| Formula | Symmetry | Case | experiment | Theory | Remark | Result |
|---|---|---|---|---|---|---|
| P₄Sc₃Zr (0 1 0) surface | Cmmm | - | - | r2SCAN meta-GGA | - | surface formation energy 0.86 J/m2 |
| Al₄InN₅ | I4̄ | - | - | r2SCAN meta-GGA | - | compression modulus 195 GPa |
| Be₃N₃OP | Cmc2₁ | - | - | r2SCAN+rVV10 | - | self-trapping energy for holes 0.43 eV; separation between the STH level and the top of the valence band 1.60 eV |
| BaIr4Bi12 | Im-3 | - | - | r2SCAN+rVV10, from the elastic constants | - | longitudinal elastic wave velocity of the polycrystalline aggregate 3.40 km s⁻¹; polycrystalline shear wave velocity v_s 1.82 km s⁻¹; θ_D from the elastic constants C_ij 198 K |
| hexagonal potassium lanthanum tetrafluoride | P6̄ | - | - | DFT (PBEsol) | - | calculated smallest direct gap 6.48 eV |
| C₂HfTa (101̄4) surface | R3̄m | slab: large | - | BEEF-vdW, on RPBE's structures | - | E_ads(H) from BEEF-vdW 0.15 eV |
| CuSbSr | P6₃/mmc | elements: metals | - | r2SCAN meta-GGA | another defect is cheaper | ΔE for the lowest-energy site swap of two unlike atoms 2.79 eV |
| F₂KO₄Y₃ (011̄2) surface | P3̄m1 | - | - | r2SCAN+rVV10 | - | surface formation energy 0.92 J/m2 |
| NaAgGeF6 | P321 | - | - | HSE06 hybrid DFT | - | volume per atom 14.9 Å3/atom |
| AlAsGeO₆ | P1 | - | - | r2SCAN+rVV10 | - | DOS effective mass of electrons m_de 0.48 m_e; m*_DOS,h 8.51 m_e; smallest splitting between the lowest and next conduction bands near the conduction band minimum 3.43 eV; m*_e along the lightest axis 0.46 m_e; heaviest principal electron mass 0.56 m_e; magnitude of the exchange splitting of the conduction band edge 0.00 eV |
| HgSe₂₆Sn₁₃ | P1̄ | - | - | r2SCAN+rVV10 | - | mass density 5.89 g/cm3; ΔE vs. competing phases 13 meV atom⁻¹; cohesive energy per atom 3.32 eV atom⁻¹; DOS at the Fermi level 0.10 per eV per atom |
| Bi₃InS₆ | P2₁/m | - | - | DD-r2SCANH with spin-orbit coupling | - | calculated energy gap 1.42 eV |
| LiAsTeO6 | R3 | - | - | r2SCAN meta-GGA | - | volume per atom 11.6 Å3/atom |
| C₁₁O₂₀S₂ | P1̄ | - | - | HSE06 hybrid DFT | - | calculated smallest direct gap 6.02 eV |
| WSi2 | C2/m | - | WSi2 (I4/mmm): bulk modulus = 222 GPa | r2SCAN meta-GGA | - | compression modulus 235 GPa |
| Bi₆Ca₄O₁₃ | Amm2 | - | band gap = 2.82 eV (powder, diffuse reflectance) | HSE06 hybrid DFT | - | calculated E_gap with SO coupling 2.87 eV; mass density 7.15 g/cm3; ΔE vs. competing phases 12 meV atom⁻¹ |